Simulation summary

formula & symmetry & case & method & result & expt. \\
\hline
In3Al2P5 & I-4m2 & - & PBEsol & unit-cell edge length a 4.039 Å; c-axis lattice parameter 28.56 Å; ρ_calc 3.945 g cm⁻³; mean nearest-neighbour distance 2.459 Å; minimum distance from P to its nearest neighbors 2.391 Å; d_max from P to its first coordination shell 2.533 Å & - \\
SnReSe4 & P3m1 & at 0.5 GPa & rev-vdW-DF2 & unit-cell edge length a 3.683 Å; c-axis lattice parameter 11.85 Å; ρ_calc 7.407 g cm⁻³; mean nearest-neighbour distance 2.628 Å; minimum distance from Sn to its nearest neighbors 2.694 Å; d_max from Sn to its first coordination shell 2.700 Å & - \\
As & Cmce & - & PBE+D3(BJ) & unit-cell edge length a 3.744 Å; lattice parameter b 10.82 Å; c-axis lattice parameter 4.292 Å; ρ_calc 5.724 g cm⁻³; mean nearest-neighbour distance 2.484 Å; shortest As nearest-neighbor distance 2.484 Å & a = 3.65, b = 11, c = 4.47 Å (diffraction, on the paper's own axes), density 5.577 g/cm³ (arsenolamprite, calculated from X-ray cell) \\
In3GaAs4 & R3m & uniaxial strain ∥ [0001]: +2.4% & PBE & unit-cell edge length a 4.283 Å; c-axis lattice parameter 43.17 Å; ρ_calc 5.184 g cm⁻³; mean nearest-neighbour distance 2.619 Å; minimum distance from Ga to its nearest neighbors 2.525 Å; d_max from Ga to its first coordination shell 2.595 Å & - \\
perovskite TbCrO3 & - & - & PBE+U & unit-cell edge length a 5.610 Å; lattice parameter b 7.667 Å; c-axis lattice parameter 5.322 Å & a = 5.519, b = 7.579, c = 5.294 Å (powder, X-ray diffraction, on the paper's own axes) \\
monoclinic Cu2SnS3 & - & - & PBEsol & unit-cell edge length a 6.605 Å; lattice parameter b 11.44 Å; c-axis lattice parameter 6.631 Å; ρ_calc 4.817 g cm⁻³; mean nearest-neighbour distance 2.299 Å; β angle of the conventional unit cell 109.7 ° & a = 6.66, b = 11.54, c = 6.66 Å (powder, XRD, on the paper's own axes), density 4.708 g/cm³ (monoclinic, X-ray density) \\
Rb2Fe3GeF12 & C2/m & - & PBE+U & unit-cell edge length a 12.76 Å; lattice parameter b 7.386 Å; c-axis lattice parameter 7.621 Å; β angle of the conventional unit cell 123.9 ° & - \\
Na3BiCo2O6 & C2/m & - & PBE+U & unit-cell edge length a 5.528 Å; lattice parameter b 9.577 Å; c-axis lattice parameter 5.753 Å; β angle of the conventional unit cell 108.5 ° & - \\
GeSiO4 & P21 & (001) in-plane biaxial strain of -0.5% & PBEsol & unit-cell edge length a 4.968 Å; lattice parameter b 5.008 Å; c-axis lattice parameter 7.038 Å; ρ_calc 3.124 g cm⁻³; mean nearest-neighbour distance 1.665 Å; minimum distance from Ge to its nearest neighbors 1.743 Å & - \\
WMoS4 & P-3m1 & - & r2SCAN+D3(BJ) & unit-cell edge length a 3.168 Å; c-axis lattice parameter 24.75 Å; ρ_calc 6.298 g cm⁻³; mean nearest-neighbour distance 2.402 Å & - \\
orthorhombic PtGe & - & (001) in-plane biaxial strain of +1% & PBEsol & unit-cell edge length a 5.797 Å; lattice parameter b 3.739 Å; c-axis lattice parameter 6.022 Å; ρ_calc 13.62 g cm⁻³; mean nearest-neighbour distance 2.492 Å; minimum distance from Ge to its nearest neighbors 2.492 Å & PtGe (Pnma): a = 5.732, b = 3.701, c = 6.088 Å (diffraction, on the paper's own axes) \\
Ga2TeS & P-6m2 & +1.5% biaxial strain in the (0001) plane & PBE+D3(BJ) & unit-cell edge length a 3.907 Å; c-axis lattice parameter 15.80 Å; ρ_calc 4.754 g cm⁻³; mean nearest-neighbour distance 2.485 Å; minimum distance from S to its nearest neighbors 2.440 Å; d_max from S to its first coordination shell 2.440 Å & - \\